First-principles data

At the r2SCAN+rVV10 level, ordered Mg0.8Hg0.2S(11-20) (R3m) shows a surface energy σ of 0.67 J/m2. According to r2SCAN meta-GGA, KPd2Sb(011) (Pnma) has an Ead of H using r²SCAN of -0.63 eV, a ΔE_ads(CO) at the r²SCAN level of -1.78 eV and an E_ads(H) − E_ads(CO) (r²SCAN) of 1.15 eV. Experimentally, LiZnN (F-43m) has a volume of 9.67 Å³/atom (diffraction). At the r2SCAN+rVV10 level, Nowotny–Juza LiZnN shows a V/N of 9.5 A^3/atom. At the r2SCAN+rVV10 level, HfMo2O8 (P-31m) (spin polarization neglected) shows a V/N of 15.1 A^3/atom.